First-principles data

Cs2PbF6 (space group P-3m1) | G0W0@r2SCAN | computed excess of the least direct gap over the band gap by G0W0, before the exciton: 0.00 eV
K2CuNiCl6 (space group P21/c) | a study of an altermagnet's splitting in HSE06 (with r2SCAN+rVV10's k-mesh correction) (remark: from a coarse k-mesh) | mean altermagnetic splitting in HSE06: 0.026 eV
rock-salt lead polonide | HSE06 | computed least direct gap: 0.65 eV
U<sub>2</sub>GeN<sub>2</sub> (space group I4/mmm) | r2SCAN (remark: the magnetic order is undecided) | largest atomic moment: 1.25 μB | magnetisation: 0.00 T | size of the spin polarisation at Fermi level: 0.0 % | lead of parallel spins over the best other order: -1 meV per magnetic atom
LiSb(BO3)2 (space group R-3) | r2SCAN | net magnetic moment: 0.00 μB/atom
YMgBC<sub>2</sub> (space group C2/m), no spin | r2SCAN | bulk modulus: 106 GPa
TlCuHgTe2 (space group Pnma) | r2SCAN+rVV10 | net magnetic moment: 0.00 μB/atom
RbBi<sub>2</sub>IF<sub>6</sub> (space group C2) | r2SCAN+rVV10 | density: 6.59 g/cm³ | energy above competing phases: 30 meV/atom | cohesive energy: 3.73 eV/atom
Na<sub>2</sub>CoO<sub>3</sub> (space group Fddd) | r2SCAN | formation energy: -1.46 eV/atom
AuI2Br (space group P-1) | r2SCAN+rVV10 | volume: 34.6 Å³/atom
TaW<sub>2</sub>ReB<sub>4</sub> (space group Pmm2) | r2SCAN | volume: 10.5 Å³/atom
LiBiCr<sub>2</sub>O<sub>6</sub> (space group Imm2) | r2SCAN | formation energy: -1.89 eV/atom
lithium nickel oxide (space group P2/c), double counting: following, kelvin: 600 | PBEsol+DMFT at 600 K, paramagnetic | gap of the paramagnet by DMFT: 1.1 eV | paramagnet's largest lasting local moment along one axis by DMFT: 1.8 μB | largest instantaneous local moment along one axis by DMFT: 1.88 μB; vs experiment: LiNiO2 (R-3m): band gap 0.4 eV (powder)
Ca<sub>7</sub>Fe<sub>2</sub>O<sub>10</sub> (space group R-3m) | r2SCAN+U+rVV10 | density: 3.66 g/cm³ | energy above competing phases: 34 meV/atom
KVWBr<sub>6</sub> (space group R3) | r2SCAN+rVV10 | volume: 28.9 Å³/atom
Rb2SnI (space group I-42m) | r2SCAN+rVV10 | density: 3.42 g/cm³ | energy above competing phases: 57 meV/atom | cohesive energy: 2.64 eV/atom
ZrTiIn2 (space group P4/mmm) | r2SCAN | volume: 20.6 Å³/atom
1T-Gd<sub>2</sub>CCl<sub>2</sub> (space group P-3m1) | r2SCAN+rVV10 (remark: the magnetic order is undecided) | largest atomic moment: 6.96 μB | magnetisation: 0.00 T | lead of parallel spins over the best other order: 0.0 meV per magnetic atom
ScIrSn (space group Imm2) | PBE | volume: 19.2 Å³/atom
ScTi<sub>4</sub>Si<sub>3</sub> (space group Cmcm) | PBE | volume: 16.2 Å³/atom
ScNiGe (space group Pnma) | r2SCAN | density: 6.34 g/cm³ | energy above competing phases: -59 meV/atom | cohesive energy: 5.04 eV/atom | states at Fermi level: 0.43 per eV per atom
Mn<sub>7</sub>Al<sub>2</sub> (space group P4<sub>2</sub>/mnm) | r2SCAN (remark: the magnetic order is undecided) | net magnetic moment: 0.00 μB/atom
PbFeF<sub>7</sub> (space group C2/m) | r2SCAN+U | net magnetic moment: 0.00 μB/atom
Tl<sub>3</sub>BiSe<sub>3</sub> (space group R3m) | r2SCAN+rVV10 | density: 8.25 g/cm³ | energy above competing phases: 59 meV/atom | cohesive energy: 2.95 eV/atom